| Compound | Space group | Case | lab value | Method | Remark | Result |
|---|---|---|---|---|---|---|
| silicon disulfide (SiS2) | P2_1/c | chromium substituting for silicon, substituted fraction x = 1/12 | - | rVV10 | - | substitution energy 0.98 eV |
| Föppl-structure lithium peroxide | - | bismuth substituting for lithium (site 2 of 2), substituted fraction x = 1/16 | - | LDA | - | substitution energy 0.78 eV |
| Sr4MnRe3Si4 | I-42m | - | - | r2SCAN+rVV10 | not the ground state | net moment 0.43 μB/atom |
| Ca2TiNi3As4 | C222 | phosphorus substituting for arsenic (site 2 of 3), substituted fraction x = 1/12 | - | PBEsol | - | substitution energy -0.46 eV |
| CaBiTe2Br | C2/m | - | - | HSE06 | - | calculated band gap 1.87 eV |
| NaCdAs | Pnma | - | a = 7.576, b = 4.471, c = 8.044 Å (diffraction, on the paper's own axes) | r²SCAN | - | lattice constant a 7.546 Å; lattice constant b 4.465 Å; lattice constant c 8.068 Å |
| PtZn3 | I4/mmm | silver substituting for platinum, substituted fraction x = 1/9 | - | HISS | - | density of states within about 0.4 eV of the Fermi level 0.164 states/eV per atom |
| Sc5Se4S | I4/m | (100) surface, 8.5 Å film | - | PET-MAD-S 1.6 (machine-learned potential) | - | surface energy 0.75 J/m2 |